When a sheet of GaS [P63mc] (1 layer) is calculated with HSE06@PBE, the calculated E_gap is 3.32 eV. Experiment gives GaS (2H hexagonal, P63/mmc) a band gap of 2.7 eV (few layers, 5 layers, spectroscopic imaging ellipsometry).

We ran PBE+D3(BJ) on BiSb3Se3Te3 [Cm] and found that its atomic volume is 29.3 Å³/atom.

When the (010) surface of InAlSb2 [Cm] (8.6 Å film) is calculated with PBE, the average nearest-neighbour interatomic distance is 2.819 Å, the geometric slab thickness excluding atomic radii is 6.407 Å and the smallest interatomic separation is 2.714 Å.

We ran HSE06@PBE on a sheet of InBr3 [C2/m] (2 layers) and found that its ionization energy is 8.06 eV.

We ran PBEsol on Hf3C2N(1 0 0) surface [C2/m] (thickness t = 6.8 Å) and found that its surface energy σ is 1.80 J/m2.

When Ga5P2As2Sb [I-4m2] is calculated with PBEsol, the calculated E_gap is 0.47 eV.

We ran PBE on the (11-20) surface of AlGaO3 [R3c] (7.3 Å film) and found that its electron affinity is 4.68 eV.

We ran AM05 on PbCaZrTiO6 [I-4] (remark: doubtful) and found that its CBM effective mass is 0.97 m_e.

We ran LDA on BiPbTi2O6 [R3] (remark: doubtful: it includes the strain energy of another functional's geometry) and found that its ΔH_f is -2.49 eV/atom.

When a sheet of HfZrSeS3O2 is calculated with SevenNet-0 (machine-learned potential), the ΔH_f is -1.44 eV/atom.

We ran PBE on the (001) surface of rock-salt SiC [Fm-3m] (4.1 Å film) and found that its average nearest-neighbour interatomic distance is 2.010 Å, its geometric slab thickness excluding atomic radii is 2.118 Å and its smallest interatomic separation is 2.010 Å.

We ran PBEsol on NiH(0 0 1) surface [Fm-3m] (thickness t = 9.2 Å) (remark: doubtful) and found that its density of states within about 0.2 eV of the Fermi energy is 0.525 states/eV per atom.